Compound	Symmetry	System	Method	Remark	Result	measured
iron palladium	P6̄m2, no. 187	(112̄0) surface, 4.1 Å thin film	DFT (PBE)	-	work function 4.54 eV	-
BaCaMo2O8	I-4	-	DFT (PBEsol)	-	volume 14.6 Å³/atom	-
HfZrTi₂O₈ (hafnium zirconium titanium oxide)	I4̄m2, no. 119	-	hybrid DFT (HSE06)	-	computed band gap 5.03 eV	-
InAlO₃ (indium aluminum oxide)	Imma, no. 74	-	SevenNet-l3i5 (machine-learned potential)	-	formation energy -2.20 eV/atom	-
FeSi-type ruthenium monosilicide	-	(001) surface, 7.0 Å thin film	DFT (PBEsol)	-	surface energy 2.45 J/m2	-
yttrium oxide iodide	P4/nmm, no. 129	sheet, number of layers: 2	PBE0@PBE	-	computed band gap 5.28 eV	-
HfTaNbC₃ (hafnium tantalum niobium carbide)	P3m1, no. 156	substitutional Sc impurity at the Ta site, site fraction 1/4	DFT (r2SCAN)	-	lattice constant a 3.206 Å; lattice constant c 7.852 Å; mean distance from the doped site to its 6 nearest neighbours 2.285 Å; change in volume per atom 0.660 %	-
intermetallic Ag₂Ni₃Sn₂	C2/m, no. 12	(001) surface, 10.2 Å thin film	DFT (PBE)	-	computed band gap 0.00 eV	-
In2GaAsSb2	Pmn21	neutral Sb-on-As antisite, 24-atom cell	DFT (PBEsol)	-	mean outward shift of the defect site's first shell of neighbours 0.129 Å; largest shift of a host atom 0.161 Å	-
ZnSiCS	R3m, no. 160	-	PBE+D3(BJ)	-	volume 15.4 Å³/atom	-
BiTaN2S	P-6m2	Pb substituting for Bi, 25% Pb	AM05	-	density of states within about 0.4 eV of the Fermi level 0.259 states/eV per atom	-
Si₇C₅Ge₂	P1, no. 1	neutral Ge vacancy (site 1 of 2), 28-atom supercell, elemental reference states	DFT (PBE)	-	formation energy 0.57 eV	-
Ru2Pt	R32	Cu substituting for Ru (next to 6 Pt and 6 Ru), 1 in 16	MACE-MPA-0 (machine-learned potential)	-	substitution energy 0.57 eV	-
wurtzite AlN	P63mc	neutral Al vacancy, 36-atom cell, Al-rich	DFT (PBEsol)	-	formation energy 9.63 eV	-
Ca2Sc2CP2	P-6m2	-	DFT-LDA	-	density of states within about 0.4 eV of the Fermi level 0.255 states/eV per atom	-
AlB₂P₃	P3m1, no. 156	(112̄0) surface, 5.1 Å thin film	RPBE	doubtful: it includes the strain energy of another functional's geometry	surface energy 0.96 J/m2	-
zinc-blende SiGe	F-43m	-	LAK	-	computed widest gap near the Fermi level 1.139 eV; computed gap between filled and empty levels 1.139 eV	Si0.5Ge0.5 (alloy, amorphous): optical gap 1.45 eV (film, hydrogenated a-Si,Ge:H, about 50 at.% Ge, glow discharge, Tauc plot)
rubidium trifluoromethanolate	P2₁/c, no. 14	substitutional Cs impurity at the Rb site, site fraction 1/8	B3LYP+D4	-	computed widest gap near the Fermi level 8.437 eV; computed gap between filled and empty levels 8.437 eV	-
intermetallic Au₂Ag₅PdIn₂	Pm, no. 6	-	DFT (PBE)	doubtful: it includes the strain energy of another functional's geometry	formation energy 0.00 eV/atom	-
LiCoAs (lithium cobalt arsenide)	P4/nmm, no. 129	(001) surface, 12.1 Å thin film	DFT-LDA	doubtful	work function 3.11 eV	-
TiNbC₂ (titanium niobium carbide)	R3̄m, no. 166	(112̄0) surface, 9.3 Å thin film	DFT (PBE)	-	density of states within about 0.2 eV of the Fermi level 0.361 states/eV per atom	-
TiMo3S4Se4	Pmm2	neutral Se vacancy (next to 1 Mo and 2 Ti), 24-atom cell, from the pure elements	DFT-LDA	doubtful: it includes the strain energy of another functional's geometry	formation energy 1.95 eV	-
BaSrAu₄O₈ (barium strontium gold oxide)	I4̄, no. 82	-	PBE+D3	-	energy of mixing from BaAu2O4 and SrAu2O4 in the I41/a structure 5.800 meV/atom	-
YInO3	R32	-	DFT (PBEsol)	-	computed band gap 2.60 eV	YInO3 (P63cm): band gap 3.8 eV (powder, diffuse reflectance edge)